Computed values

At the optB88-vdW level, the (11-20) surface of AlHfN2F (P-6m2) (10.0 Å film) (remark: doubtful: it includes the strain energy of another functional's geometry) shows a surface energy of 1.26 J m⁻². According to DFT (LDA), the (11$\bar{2}$0) surface of ordered Ga$_{0.25}$Al$_{0.75}$As$_{0.25}$Sb$_{0.75}$ (R3m) (6.5 Å thick film) (remark: doubtful: it includes the strain energy of another functional's geometry) has a surface energy of 0.75 J m⁻². At the DFT-r2SCAN level, zinc-blende CdSe (F-43m) shows an electron effective mass m* of 0.09 m_0. In experiments on CdSe (F-43m), the electron mass is 0.119 m_e (film, doped, 10.5 nm, 4.2 K, cyclotron resonance). At the DFT-r2SCAN level, the (111) surface of Rh (Fm-3m) (4.4 Å film) (remark: doubtful: it includes the strain energy of another functional's geometry) shows a surface energy of 2.14 J m⁻². At the MACE-MPA-0 (machine-learned potential) level, Pb3SnTe4 (P4/mmm) shows a ΔH$_{f}$ of -0.40 eV atom⁻¹. According to DFT-PBEsol, a neutral Si vacancy (site 1 of 8) in GeSi4 (R3m) (40-atom cell) has an average outward relaxation of the first-neighbor shell around the defect of -0.171 angstrom and a largest displacement of a host atom of 0.533 angstrom. According to WC, a sheet of Nb3SnSe5S3 (remark: doubtful: it includes the strain energy of another functional's geometry) has an E$_{mix}$ (reference: Nb$_{3}$SnS$_{8}$ and Nb$_{3}$SnSe$_{8}$ sheets of the same type) of 7.029 meV per atom. According to DFT-HSE06, ordered Ga$_{0.2}$Al$_{0.8}$As (I$\bar{4}$) has a calculated electronic band gap of 2.13 eV. According to DFT-PBE, the (11$\bar{2}$0) surface of α-thallium (8.6 Å thick film) (remark: doubtful) has a density of states N(E) averaged over approximately E$_{F}$ ± 0.2 eV of 0.446 states/eV per atom. According to DFT-r2SCAN, a neutral Si-on-Au antisite defect in CoAuSi$_{2}$ (Pmn2$_{1}$) (32 atoms per supercell) has a density of states N(E) averaged over approximately E$_{F}$ ± 0.4 eV of 0.374 states/eV per atom. According to DFT-r2SCAN, HfZr$_{3}$NbC$_{3}$N$_{2}$ (Imm2) has a cell volume per atom of 12.2 A^3/atom. According to PBE+D3(BJ), a two-dimensional crystal of Bi$_{2}$Sb$_{4}$Te$_{9}$ (C2/m) (2-layer stack) has an energy of cleavage of 0.45 J m⁻². According to rVV10, a neutral S-on-Ge antisite defect (site 2 of 3) in ordered Sn$_{0.25}$Ge$_{0.75}$S$_{0.25}$Se$_{0.75}$ (Pm) (32 atoms per supercell) has an average outward relaxation of the first-neighbor shell around the defect of 0.074 angstrom and a largest displacement of a host atom of 0.381 angstrom. At the DFT-PBE level, a neutral Pt interstitial in CaZrPt6 (P4/mmm) (32-atom cell) shows a largest displacement of a host atom of 1.128 angstrom. At the DFT-r2SCAN level, a neutral Al-site vacancy in a sheet of aluminum chloride (32 atoms per supercell) shows an electron affinity (EA) of 6.59 eV. According to DFT-PBEsol, KCdCl3 (Pm-3m) has a lattice parameter a of 5.158 angstrom.